Computed values

Crystal & Symmetry & Method & Remark & Formation energy [eV per atom] & experimental value \\
\hline
Mg2TiZn6 & P6/mmm & SevenNet-l3i5 (machine-learned potential) & - & -0.15 & - \\
CaNi2GaSi & I4mm & HSE06 & - & -0.52 & - \\
NiAs-type chromium(II) selenide & - & PBEsol & not the ground state & -0.23 & - \\
Hf4O & Pm-3m & TM & - & -1.12 & - \\
NbWSiP & Imm2 & HSE06 & - & -0.61 & - \\
BaGaSiF & P4/nmm & r2SCAN+D3(BJ)-ATM+SOC & - & -1.77 & - \\
Be5Sc & P6/mmm & PBEsol & - & -0.20 & - \\
Mg2InSbO6 & R3 & r2SCAN & - & -2.25 & - \\
AgCuCdSiTe4 & I-4 & LDA & - & -0.11 & - \\
monoclinic Ga2S3 & Cc & PBEsol & - & -0.69 & formation enthalpy = -516 kJ/mol (298 K, thermochemical tables) \\
YAgSe2 & C2/m & PBEsol & - & -1.21 & - \\
Ag4AuSn & C2 & MS-B86bl & - & -0.07 & - \\
Cd2Zn2Se3Te & R3m & HSE06 & - & -0.74 & - \\
Ta2Nb3WC6 & P3m1 & r2SCAN & - & -0.56 & - \\
HfZrP2S2 & Imm2 & r2SCAN & - & -1.47 & - \\
HfW2VC4 & I4/mmm & r2SCAN+D3(BJ)-ATM+SOC & doubtful: it includes the strain energy of another functional's geometry & -0.30 & - \\